Sr₃Cr₂S₆ (R3̄c) by HSE -> computed least direct gap 2.16 eV
BaLuAgSe₃ (Cmcm) by HSE -> computed least direct gap 2.38 eV
LaY₃Sc₄O₁₂ (Pm) by HSE -> computed least direct gap 6.14 eV, computed band gap with spin-orbit coupling 6.14 eV
In5P3Te3 (Pmm2) by r²SCANh -> computed least direct gap 0.43 eV, density 5.25 g/cm³, energy above competing phases 22 meV/atom
NaAl₅Ti₂O₁₂ (Pbam) by HSE -> computed least direct gap 4.50 eV
CaMg₃SiN₄ (I4₁/a) by HSE -> computed least direct gap 3.92 eV, density 3.02 g/cm³, energy above competing phases -30 meV/atom
wurtzite BeO (P6₃mc) by HSE -> computed least direct gap 9.52 eV; vs experiment: band gap = 10.59 eV (wurtzite)
olivine-type Ca₂GeS₄ by HSE -> computed least direct gap 3.73 eV
wurtzite InP (P6₃mc) by HSE06+D3 -> computed least direct gap 1.67 eV, computed band gap with spin-orbit coupling 1.63 eV, density 4.89 g/cm³, energy above competing phases 6 meV/atom; vs experiment: InP (F-43m): density = 4.787 g/cm³ (300 K); InP (P63mc): band gap = 1.42 eV (nanostructure, 300 K, photoluminescence)
CsAsF₄ (P2₁) by HSE -> computed least direct gap 6.21 eV
Sc₂TeSe₂ (Immm) by HSE06+D3 -> computed least direct gap 1.96 eV, density 4.95 g/cm³, energy above competing phases 50 meV/atom
chalcopyrite CuGaTe₂ by HSE -> computed least direct gap 1.32 eV; vs experiment: band gap = 1.18 eV (chalcopyrite)
LiMnTiO₄ (P4₃22) by HSE -> computed least direct gap 3.12 eV
CuMg₂AlSe₄ (I4̄2m) by HSE -> computed least direct gap 2.72 eV
In4AsP3 (Amm2) by HSE -> computed least direct gap 1.11 eV
SiAs₄Te₇ (P3̄m1) by HSE -> computed least direct gap 0.38 eV